Computed values

Within HSEsol, antimony telluride (space group R-3m) (+2% isotropic strain within the (0001) plane) (remark: doubtful: the step to a band edge, which was taken from another method's bands, may not hold here) is found to have a calculated band gap of 0.00 eV. In experiments on unstrained Sb2Te3 (tetradymite, R-3m), the band gap is 0.3 eV (298 K).
wurtzite aluminum arsenide (space group P63mc) (uniaxially strained by -2.4% along [11-20]) was studied in HSE06@PBE, where its calculated band gap equals 2.15 eV. As measured, unstrained AlAs (F-43m) has a band gap of 2.17 eV (300 K, indirect).
O6 W1 Yb1 Zr1 (space group P4mm) (at the lattice parameters of YbTiWO6) was studied in LDA+U (remark: 4f levels left out), where its calculated band gap equals 0.00 eV.
Mn2SeTe (space group P2/m) (-1.5% uniaxial strain along [001]) was studied in r2SCAN, where its calculated band gap equals 0.83 eV. In the lab, Mn2SeTe (alloy, P63mc) shows a band gap of 2.7 eV (film, UV-visible optical transmission).
Within HSE06@PBE, w-boron nitride (-0.8% isotropic strain within the (11-20) plane) is found to have a calculated band gap of 6.54 eV. Experiment gives unstrained BN (hexagonal, P63/mmc) a band gap of 5.8 eV (direct).
Li2 Nb1 O6 Ta1 (space group Amm2) was studied in HSE06, where its calculated band gap equals 4.87 eV.
ZrTi3NbN5 (space group I4mm) (+1.2% biaxial strain in the (001) plane) was studied in LAK, where its calculated band gap equals 0.00 eV.
PdAu (space group R-3m) (+2.4% biaxial strain in the (0001) plane, other dimensions held) was studied in PBE, where its calculated band gap equals 0.00 eV.
Within PBE+D3, I (space group Fmmm) is found to have a calculated band gap of 0.00 eV. Experimentally, I (phase not stated) has a band gap of 1.3 eV (approximate).
Within HSE06+D3(BJ), Mg2Pb (space group Fm-3m) (at 3 GPa) is found to have a calculated band gap of 0.29 eV.
Within PBEsol, AgInCuSn (space group Pm) (at 1.5 GPa) is found to have a calculated band gap of 0.00 eV.
Ba1 Hf1 Nb1 O6 Sr1 (space group P4/nmm) was studied in PBE, where its calculated band gap equals 0.00 eV.
Al1 In1 P2 (space group P3m1) (-1% isotropic strain within the (11-20) plane) was studied in PBE0@PBE, where its calculated band gap equals 2.72 eV. Measurements on Al0.5In0.5P (alloy, F-43m) find a smallest direct gap of 2.69 eV (film, 5 K).
Al1 Ga1 N3 Sc1 (space group I4mm) was studied in PW91, where its calculated band gap equals 0.79 eV.
Within mBJ, YSc3AlN5 (space group Imm2) (+1.2% biaxial strain in the (010) plane) is found to have a calculated band gap of 1.23 eV.
Within HSEsol, cesium hexafluorotitanate (space group P-3m1) is found to have a calculated band gap of 6.93 eV.
Within HSE06@PBE, Al1 Ga4 P5 (space group Imm2) (-0.5% isotropic strain within the (010) plane) is found to have a calculated band gap of 2.28 eV.
Within HSE03, O4 Sn1 Ti1 (space group P-3m1) (at the lattice parameters of GeTiO4) is found to have a calculated band gap of 5.21 eV.
Within HSE06@PBE, Al1 Ga1 In2 N4 (space group P3m1) (+1.6% equibiaxial strain in (0001), other strain components zero) is found to have a calculated band gap of 1.45 eV.
Cd1 O6 Sn5 (space group Pm) was studied in optB88-vdW, where its calculated band gap equals 0.98 eV.
Ga1 In1 Mg1 O4 (space group R3m) was studied in PBE, where its calculated band gap equals 2.15 eV.
Within PBEsol, Mg3 O7 Zn4 (space group R3m) (R3m ordered phase, 43% dissimilar pairs) is found to have a calculated band gap of 1.31 eV.
GeSnC2 (space group R3m) was studied in revPBE, where its calculated band gap equals 0.00 eV.
Within HSEsol, h-scandium nitride (space group P63/mmc) is found to have a calculated band gap of 1.36 eV. In experiments on ScN (rock salt, Fm-3m), the band gap is 1.2 eV (ARPES).
I3 Li2 (space group R-3c) (under an applied pressure of 4 GPa) was studied in PBEsol, where its calculated band gap equals 0.00 eV.
Ge3 N8 Si3 (space group P-6) (-1% isotropic strain within the (0001) plane) was studied in HSE06@PBE, where its calculated band gap equals 4.87 eV.
Within PBEsol, Zn2TiSnO6 (space group C2/m) is found to have a calculated band gap of 2.05 eV.
Pd1 Pt1 S2 Se2 (space group P-1) (uniaxially strained by -1% along [001]) was studied in r2SCAN+rVV10, where its calculated band gap equals 0.35 eV.
La1 Li1 O12 Pb2 Ti4 (space group I4/mmm) was studied in SCAN, where its calculated band gap equals 2.44 eV.
yttrium niobate (space group P-4m2) was studied in PBE, where its calculated band gap equals 1.70 eV. Experiment gives YNbO4 (C2/c) a band gap of 4.1 eV (powder, absorption edge and luminescence excitation).
Within HSE06@PBE, a sheet of InTe (on the lattice of InSe) is found to have a calculated band gap of 1.80 eV.
Within PBE+D3(BJ), Mo4 S2 Se3 Te3 (space group Pm) is found to have a calculated band gap of 0.00 eV.